{"formula": "cubic Fe₇P", "sg": "Im3̄m", "xc": "r2SCAN", "volume [Å³/atom]": 12}
{"formula": "stannite copper manganese tin selenide", "xc": "r2SCAN", "volume [Å³/atom]": 24}
{"formula": "rhombohedral SrRhH₇", "sg": "R3m", "xc": "LDA", "volume [Å³/atom]": 11}
{"formula": "orthorhombic Li₂MnGeO₄", "sg": "Pmn2₁", "xc": "r²SCAN+U", "volume [Å³/atom]": 11}
{"formula": "ScZnAl", "sg": "P-62m", "xc": "r2SCAN", "volume [Å³/atom]": 18}
{"formula": "hexagonal YMnZn", "sg": "P6̄2m", "xc": "r2SCAN", "volume [Å³/atom]": 21}
{"formula": "hexagonal AuZn", "sg": "P6₃/mmc", "xc": "PBE", "volume [Å³/atom]": 19, "observed": "AuZn (Pm-3m): volume 15.58 Å³/atom (diffraction)"}
{"formula": "antifluorite dipotassium hexabromorhenate", "sg": "Fm3̄m", "xc": "r2SCAN", "volume [Å³/atom]": 32, "observed": "volume 31.65 Å³/atom (diffraction)"}
{"formula": "hexagonal HgIF", "sg": "P6̄m2", "xc": "HSE06", "volume [Å³/atom]": 28}
{"formula": "cubic Ca₂CdPb", "sg": "Fm3̄m", "xc": "PBE", "volume [Å³/atom]": 30}
{"formula": "tetragonal Ba₃Cu₂Sc₂O₅Se₂", "sg": "I4/mmm", "xc": "r²SCAN+rVV10", "volume [Å³/atom]": 17}
{"formula": "tetragonal La₂Co₂O₃Te₂", "sg": "I4/mmm", "xc": "r2SCAN", "volume [Å³/atom]": 19}
{"formula": "monoclinic K₂Pd₃Se₄S₂", "sg": "C2/m", "xc": "r2SCAN", "volume [Å³/atom]": 24}
{"formula": "Ba2NiO3", "sg": "Cmcm", "xc": "r²SCAN+U", "volume [Å³/atom]": 18}
{"formula": "rhombohedral Cu₃UO₆", "sg": "R3̄", "xc": "r²SCAN+U", "volume [Å³/atom]": 12}
{"formula": "rhombohedral Cd₃(AsO₄)₂ (cadmium orthoarsenate)", "sg": "R3̄m", "xc": "r2SCAN", "volume [Å³/atom]": 13, "observed": "Cd3(AsO4)2 (P21/c): volume 13.91 Å³/atom (diffraction)"}